Simulation summary

Task: estimate the r2SCAN+rVV10 result for TiB2O5 [No. 5].
Answer: average volume per atom 10 Å³ per atom

Task: estimate the HSE result for BeNaF3 [No. 14].
Answer: calculated band gap 9.6 eV

Q: What does r²SCAN give for Pt2PaTh [No. 14]?
A: The mass density is 15.16 g cm⁻³, the energy relative to the most stable decomposition products is 33 meV/atom, the cohesion energy is 7.03 eV per atom and the total DOS at the Fermi energy is 0.95 per eV per atom.

Q: What does HSE06, on the structure from r2SCAN, of the electrons alone, at long wavelengths give for MgSc2O4 [Fd-3m]?
A: The n_HSE06 is 1.861 and the HSE06-calculated refractive-index anisotropy Δn is 0.000.

Q: What does HSE give for Nb2SeSCl2 [P3m1]?
A: The calculated Eg^dir is 1.28 eV.

Q: What does GGA-PBEsol give for LiSc(CN2)2 [P2/m]?
A: The ΔEf is -0.7 eV per atom.

Task: estimate the HSE result for SrPb4P3O13H [No. 173].
Answer: calculated band gap 5.1 eV

Q: What does HSE give for scheelite-type VSmO4 (remark: 4f levels left out)?
A: The calculated Eg^dir is 4.55 eV.

Task: estimate the r2SCAN+rVV10 result for BeCsPO4 [No. 62].
Answer: min. optical phonon freq. (Γ point) 18 cm^-1 and frequency of the highest optical mode at the Γ point (LO–TO splitting included) 1250 cm^-1

Q: What does PBEsol, from the optical spectrum give for Ba2TlTeO6 [No. 225] (wavelength: 633, thickness: 200)?
A: The Drude plasma frequency is 3.31 eV.

Task: estimate the r²SCAN result for SnSiF6 [No. 143].
Answer: ΔEf -3.0 eV per atom

Task: estimate the r²SCAN result for Ca2AgH6 [I4/mmm].
Answer: net magnetization 0.0 Bohr magnetons per atom

Q: What does r2SCAN with spin-orbit coupling give for NaCaLaH6 [P-6]?
A: The CB-edge spin splitting Δc from r2SCAN is 18 meV, the r2SCAN spin splitting at the valence band maximum is 0.000 meV, the r2SCAN Rashba coefficient αR at the valence band maximum is 0.02 eV Å and the ΔE_valley (VBM, r2SCAN) is 0.000 meV.

Task: estimate the r²SCAN result for ZnMgS2 [No. 122].
Answer: average volume per atom 21 Å³ per atom

When Al3Zr (I4/mmm) is measured, the formation enthalpy is -206.4 kJ/mol (D023 tetragonal (tI16), 298 K, solution calorimetry in liquid Al).
Task: estimate the r²SCAN result for tetragonal Al3Zr.
Answer: ΔEf -0.5 eV per atom

Task: estimate the r²SCAN result for SnTiO4 [No. 30].
Answer: optical permittivity ε_opt 5.07, min. optical phonon freq. (Γ point) 155 cm^-1 and frequency of the highest optical mode at the Γ point (LO–TO splitting included) 812 cm^-1

Task: estimate the r2SCAN+rVV10 result for BeCu2F6 [No. 62].
Answer: average volume per atom 11 Å³ per atom

Task: estimate the r2SCAN+rVV10 result for HfLi2S3 [No. 148].
Answer: ΔEf -1.7 eV per atom

When MoTe2 (P63/mmc) is measured, the volume is 24.96 Å³/atom (diffraction).
Task: estimate the vdW-DF3-opt2 result for hexagonal MoTe2.
Answer: average volume per atom 25 Å³ per atom

Task: estimate the r²SCAN result for FeNi2Ge [No. 123].
Answer: average volume per atom 12 Å³ per atom

Task: estimate the r2SCAN+rVV10 result for wolframite-type TaScO4.
Answer: average volume per atom 12 Å³ per atom

Q: What does r2SCAN+rVV10 give for Cs2H2S [No. 87]?
A: The average volume per atom is 26 Å³ per atom.

Q: What does r2SCAN+rVV10 give for Be(N3)Br [C2/m] (remark: without LO-TO splitting)?
A: The highest phonon wavenumber at q = 0 (without LO–TO splitting) is 2360 cm^-1.

When ZnLi2Si (P-3m1) is measured, the volume is 16.06 Å³/atom (diffraction).
Q: What does r²SCAN give for ZnLi2Si [No. 194]?
A: The average volume per atom is 16 Å³ per atom.

Task: estimate the HSE result for CdBaSbAs [No. 44].
Answer: calculated Eg^dir 0.53 eV

Task: estimate the the Bethe-Salpeter equation (on r2SCAN's bands) result for PdCs3H4F [No. 123].
Answer: BSE-calculated electron–hole binding energy of the lowest-lying spin-singlet exciton 0.713 eV, energy of the first bright exciton relative to the lowest singlet exciton 0.000 meV, total oscillator strength f_tot of the first bright exciton 1.10 per nm³, f_osc (first bright exciton, optimal polarization) 3.3 per nm³ and exciton singlet–triplet splitting 664.1 meV

Q: What does r²SCAN give for Ca3AsCl3 [No. 221]?
A: The calculated Kane energy EP of the lowest direct interband transition is 2.16 eV.

Task: estimate the perturbation theory for the dielectric response (r2SCAN) result for NbOIBr [No. 5].
Answer: high-frequency dielectric constant ε∞ used in the polaron model 6.46

Q: What does an optimally tuned hybrid with spin-orbit coupling give for ZnCdNa2F6 [No. 146]?
A: The calculated band gap is 9.0 eV.

Task: estimate the r²SCAN result for NiLi2Si [No. 216].
Answer: total solar absorptance of a smooth, flat surface 29 %, quasi-static Q_LSPR (−ε1/ε2) at 633 nm 1.01, reflectance R at λ = 633 nm 66 %, T_vis (daylight, 10 nm thick film) 49 %, polarization-dependent reflectance difference (633 nm) 0 points and avg. imaginary dielectric constant from band-to-band transitions (800–2500 nm) 12.2

Task: estimate the HSE result for Nb2O7Te [No. 5].
Answer: calculated band gap 3.7 eV

Task: estimate the r2SCAN, of the electrons alone, at long wavelengths result for Cs2NaYCl6 [Fm-3m].
Answer: double refraction 0.000 and refractive index n 1.642